First-principles data

NaCl3 (Pm-3n); r²SCAN; net moment: 0.00 μB/atom
BaAg4TeSe2 (Cmcm); r2SCAN+rVV10; energy of formation: -0.66 eV/atom
IrSi$_{3}$P$_{3}$ (Cm); HSE06; calculated least direct gap: 2.52 eV; vs expt.: smallest direct gap = 1.8 eV (powder, diffuse reflectance)
UO$_{2}$Cl (Cmmm); r2SCAN+rVV10; bulk modulus: 75 GPa
Ca5Ir9B2Sb2 (P-6m2); PBE; density: 11.59 g/cm³; energy above competing phases: 13 meV/atom; cohesive energy: 5.74 eV/atom; states at Fermi level: 0.43 per eV per atom
CrMn$_{2}$NaO$_{6}$ (P6$_{3}$/mcm); r2SCAN+rVV10; calculated least direct gap: 1.81 eV
cubic yttrium oxyfluoride (F$\bar{4}$3m); r²SCAN; net moment: 0.00 μB/atom
Na$_{2}$OHI (C2/m); PBE; density: 2.43 g/cm³; cohesive energy: 3.06 eV/atom
Li2SnN2 (P-3m1); derived from the RPA on formation and cohesion (on PBEsol's orbitals); formation energy per N atom by the RPA: -0.86 eV
Gd$_{2}$TeS$_{2}$ (P$\bar{3}$m1); r2SCAN+D3; volume: 26.8 Å³/atom
LaMg2Cu (Cmcm); r²SCAN; energy of formation: -0.17 eV/atom
TiSe$_{2}$S (P2$_{1}$/m); r2SCAN+rVV10; energy of formation: -1.02 eV/atom